tetragonal BaCaZnAu$_{2}$ intermetallic (No. 119); DFT (PBEsol); calculated band-gap energy 0.00 eV
rhombohedral sodium lithium barium phosphide Na$_{2}$Li$_{2}$BaP$_{2}$ (No. 166); DFT (PBEsol); calculated band-gap energy 0.86 eV
triclinic AgGaBr$_{2}$I$_{2}$ (No. 1); evGW0@r²SCAN; calculated band-gap energy 4.84 eV
tetragonal AgAlGeO$_{4}$ (No. 82); HSE06 hybrid DFT; calculated band-gap energy 3.46 eV
rhombohedral indium gallium aluminum nitride InGa$_{3}$AlN$_{5}$ (No. 160), -1.6% (0001) biaxial strain; HSE06 hybrid DFT; calculated band-gap energy 1.94 eV
In2Ga3As4Sb (R3m); PBE0; calculated band-gap energy 0.50 eV
orthorhombic NaNO$_{2}$ (No. 38); HSEsol; calculated band-gap energy 3.21 eV; vs expt.: NaNO2 (Imm2): optical gap = 3.14 eV (293 K)
BaCu2O2 (I41/amd); HSE06 hybrid DFT; calculated band-gap energy 2.68 eV
Nd3InN (Pm-3m); LDA+U; calculated band-gap energy 0.00 eV
Cu3VSe3Te (R3m), on the lattice of Cu3NbSe3Te; DD-RSH-CAM; calculated band-gap energy 1.81 eV
monoclinic ZrSSe (No. 11), (100) in-plane biaxial strain of +1.5%, no out-of-plane cell relaxation; DD-r²SCANH (remark: doubtful: the step to a band edge, which was taken from another method's bands, may not hold here); calculated band-gap energy 1.69 eV; vs expt.: unstrained ZrSSe (alloy, P-3m1): band gap = 1.32 eV (optical absorption)
YCo3B2 (P6/mmm), on the lattice of ScCo3B2; HSE12s; calculated band-gap energy 0.00 eV; vs expt.: unstrained YCo3B2 (P6/mmm): band gap = 0 eV (a metal, no gap)
rhombohedral cadmium mercury beryllium sulfide Cd$_{2}$HgBe$_{2}$S$_{5}$ (No. 160); HSE06 hybrid DFT; calculated band-gap energy 2.01 eV
cubic HfPd$_{3}$ intermetallic (No. 221); optB88-vdW; calculated band-gap energy 0.00 eV
tetragonal barium yttrium fluoride BaYF$_{5}$ (No. 123); HSE06 hybrid DFT; calculated band-gap energy 8.79 eV
orthorhombic yttrium scandium oxide YScO$_{3}$ (No. 74); QSGW; calculated band-gap energy 6.54 eV; vs expt.: YScO3 (amorphous): band gap = 6.0 eV (film)